First-principles data

r2SCAN gives B3 magnesium telluride an E − E(R3m) of 0.34 meV atom⁻¹.
SevenNet-0 (machine-learned potential) gives C2 Co1 Cr2 Fe3 Ga2 (space group Fmmm) a compression modulus of 185 GPa.
PET-OMat-S+D3(BJ) (machine-learned potential) gives Sb2 Se2 Te1 (space group R-3m) (remark: without LO-TO splitting) a highest phonon wavenumber at q = 0 (without LO–TO splitting) of 178 cm-1.
PBEsol+DMFT gives Heusler MnCo2Sn ((001) plane strained biaxially by +3%, remaining dimensions unchanged) a theoretical band gap of 0.00 eV.
HSE03 predicts that Nb1 S8 Ta2 V1 (space group Pmm2) has a maximum site-projected spin moment of 1.569 Bohr magnetons.
HSE06 predicts that In2Te3 (indium(III) telluride) (space group I41md) has a theoretical lowest direct bandgap of 2.050 eV. In the lab, In2Te3 (F-43m) shows a smallest direct gap of 1.14 eV (298 K).
MACE-MPA-0 (machine-learned potential) gives Cu2 La1 Mg2 (space group I4/mmm) a lowest ω_opt(Γ) (< 0 if imaginary) of 78.81 cm-1.
r2SCAN gives AuCu4In (space group F-43m) (remark: without LO-TO splitting) a highest phonon wavenumber at q = 0 (without LO–TO splitting) of 313 cm-1.
DD-PBE0 predicts that Al1 Ir1 S1 (space group Pmn21) has a theoretical band gap of 0.91 eV.
HSE06 gives ordered Ta0.125Nb0.875 (space group P4/mmm) a compression modulus of 183 GPa.
PET-OMat-S (machine-learned potential) gives ordered Cd0.6Mg0.4Se0.2Te0.8 (space group R3m) a VRH shear modulus G of 12.13 GPa, a Young's modulus E in the Hill approximation of 32.67 GPa, an elastic modulus C11 of 55.24 GPa, an elastic modulus C12 of 27.18 GPa, an elastic modulus C13 of 23.60 GPa and an elastic modulus C33 of 61.42 GPa.
HSE06 predicts that Ca1 Pb1 Sr2 Te4 (space group P2/m) has a ΔHf of -1.54 eV atom⁻¹.
r2SCAN gives Mo1 N1 Nb1 (space group P4/nmm) a mean atomic volume of 12.4 Å3/atom.
optB88-vdW predicts that HfTiSe2Te2 (space group P3m1) has a mean atomic volume of 27.2 Å3/atom.
r2SCAN predicts that Mg3ZnSeTe3 (space group Cm) (+1.5% biaxial strain in the (100) plane) (remark: without LO-TO splitting) has a highest phonon wavenumber at q = 0 (without LO–TO splitting) of 284 cm-1.
DD-RSH-CAM gives SrIn2O4 (strontium indate) (space group Fd-3m) a theoretical lowest direct bandgap of 4.657 eV. When SrIn2O4 (tunnel structure, Pnma) is measured, the band gap is 3.6 eV.
r2SCAN predicts that RbBrF6 (space group R-3m) (remark: without LO-TO splitting) has a highest phonon wavenumber at q = 0 (without LO–TO splitting) of 563 cm-1. Experimentally, RbBrF6 (R-3) has a highest zone-centre phonon of 564 cm⁻¹ (powder, Raman spectroscopy at room temperature).
OFR2 predicts that PtAlGe (space group F-43m) has a mean atomic volume of 17.2 Å3/atom.
PBEsol gives Au2NiGa (space group P4/mmm) (on the lattice of Ir2NiGa) a magnetization M of 0.00 μB/atom.
mTASK predicts that Na2Pb2S3 (space group C2/m) (+1.5% uniaxial strain along [001]) has a theoretical lowest direct bandgap of 3.088 eV.
r2SCAN predicts that Li3NbO4 (lithium orthoniobate) (space group I4/mmm) (at 1.5 GPa) has a mean atomic volume of 8.8 Å3/atom. In the lab, Li3NbO4 (C2/m) at ambient pressure shows a volume of 9.39 Å³/atom (20 K, diffraction).
LDA gives Be2 N3 Sb1 (space group Cmc21) a theoretical lowest direct bandgap of 1.950 eV.
r2SCAN gives AlNbO4 (aluminum niobate) (space group P2/c) (remark: without LO-TO splitting) a highest phonon wavenumber at q = 0 (without LO–TO splitting) of 847 cm-1.
rVV10 predicts that Ge2 S3 (space group R-3) ([0001] axis strained uniaxially by +2%) has a mean atomic volume of 22.0 Å3/atom.
PBEsol predicts that O2 Se1 Sr2 Te1 Zn2 (space group P3m1) (at the lattice parameters of Ba2Zn2O2SeTe) has a theoretical lowest direct bandgap of 0.764 eV.
r2SCAN predicts that ordered In0.25Ga0.75As (space group R3m) has a lowest ω_opt(Γ) (< 0 if imaginary) of 42.67 cm-1.
PBEsol predicts that C2 N2 V1 Zr3 (space group P-6m2) has a lowest ω_opt(Γ) (< 0 if imaginary) of 132.6 cm-1.
HSEsol gives N2 Nb1 V1 (space group Pmm2) ((3,3) superlattice) a theoretical band gap of 0.00 eV.
PBEsol gives Cu2Al3 (space group P-3m1) (+1% uniaxial strain along [11-20]) (remark: without LO-TO splitting) a highest phonon wavenumber at q = 0 (without LO–TO splitting) of 356 cm-1.
MACE-MPA-0 (machine-learned potential) predicts that In2 Nb5 V1 (space group I4/mmm) has a compression modulus of 126 GPa.
r2SCAN0 predicts that Ca1 Hg1 I2 (space group R-3m) ((11-20) plane strained biaxially by +4.5%, remaining dimensions unchanged) has a theoretical lowest direct bandgap of 5.330 eV.
PBEsol gives ordered Cd0.6Mg0.4Se (space group R3m) (+1.2% [1-100]/[11-20] shear strain) (remark: without LO-TO splitting) a highest phonon wavenumber at q = 0 (without LO–TO splitting) of 303 cm-1.